## GaBiTe2 [#166], (10-10) facet, film 3.8 angstroms in thickness
PET-MAD-S 1.6 (machine-learned potential) results
surface energy: 0.4 J/m2

## Ti2MnFe [Fm-3m], neutral Mn-on-Ti antisite, 32-atom cell
PBEsol results
density of states within about 0.4 eV of the Fermi level: 0.775 states/eV per atom
spin polarisation near the Fermi level: -17.59 %
net spin moment of the cell: 1.424 μB
largest spin moment on one atom: 0.842 μB

## PtAu4Ag [#36], (110) facet, film 8.4 angstroms in thickness
r2SCAN results
remark: doubtful
density of states within about 0.2 eV of the Fermi level: 0.432 states/eV per atom

## SrMgCu2Si2 [#164]
LDA results
density of states within about 0.4 eV of the Fermi level: 0.405 states/eV per atom

## Sc3CoAl3Sn2 [#189], (10-10) facet, film 18.0 angstroms in thickness
r²SCAN+rVV10 results
work function: 4.0 eV

## Hf5ZrFeSn2 [Amm2]
HSE06 results
volume: 21 Å³/atom

## La3SbO3 [#12]
MACE-MPA-0+D3(BJ) (machine-learned potential) results
volume: 21 Å³/atom
experiment: volume = 22.02 Å³/atom (293 K, diffraction)

## SnGe4Si7 [Cm], Al substituting for Ge (site 3 of 4), 1 in 12
r2SCAN results
remark: doubtful
substitution energy: 0.5 eV